Calculated properties

Sn2BaBr6 [#162] by r²SCAN -> bulk modulus B 21 GPa
CoY2Se [#63] by r²SCAN -> volume 22.8 Å³/atom
zinc-blende FeN [F-43m], double counting: following, bands: pbesol, kelvin: 600 by PBEsol+DMFT at 600 K, paramagnetic -> DMFT bandgap E_g in the PM phase 0.0 eV, m*/m_band (DMFT) 1.38, Sommerfeld constant per formula unit calculated within DMFT 4.5 mJ/(mol K²), largest screened local moment along one axis from paramagnetic DMFT 0.27 Bohr magnetons, max. local √⟨m_z²⟩ (DMFT) 1.793 Bohr magnetons
orthorhombic ZnSiN2 [Pna21] by HSE06 -> calculated bandgap 4.82 eV
Sn3Rh [#64] by r²SCAN -> shear modulus G 50 GPa, elastic modulus 126 GPa
KC3O5N4H [#2] by r²SCAN -> bulk modulus B 18 GPa
Li2Cs2GeO4 [#72] by r²SCAN -> volume 16.1 Å³/atom; vs observed: Li2Cs2GeO4 (P-1): volume 16.72 Å³/atom (diffraction)
(C4H4N2)(C2I2) [#2] by r2SCAN+rVV10 -> volume 15.1 Å³/atom; vs observed: volume 15.73 Å³/atom (293 K, diffraction)
RuMg2O4 (001) [#91] by r²SCAN -> IP 4.06 eV
2H-WTe2 [#194] by r2SCAN+rVV10 -> total magnetic moment per atom 0.00 Bohr magnetons per atom
Ga2Si2O7 [#2] by HSE06 -> calculated min. direct gap 6.02 eV
AlTi3O (010) [#63] by r²SCAN -> surface energy σ 2.04 J/m2